First-principles data

| crystal | symmetry | case | functional | remark | result | lab value |
|---|---|---|---|---|---|---|
| KMo3S3 | P6_3/m | W_Mo center, 1 in every 12 substituted | r2SCAN meta-GGA | doubtful: it includes the strain energy of another functional's geometry | ΔE_sub 0.48 eV | - |
| AlInO3 | R3c | - | DFT (PBEsol) | - | conduction-band effective mass 0.29 m0 | - |
| MgSiO3 | C2/m | - | r²SCAN+D4 | - | calculated widest gap in the density of states around EF 5.420 eV; calculated energy gap between occupied and unoccupied states 5.420 eV | MgSiO3 (enstatite, Pbca): band gap 8.8 eV (300 K, normal-incidence specular reflectance) |
| antiferrodistortive SrTiO3 | - | v_Ti⁰ center, supercell size: 40 atoms | revTPSS | doubtful: the moment doesn't fit the electron count, so bands are partly filled on this k-mesh | calculated widest gap in the density of states around EF 1.663 eV; calculated energy gap between occupied and unoccupied states 0.000 eV | undoped SrTiO3 (I4/mcm): band gap 3.2 eV (single crystal, 4.2 K, spectroscopic ellipsometry) |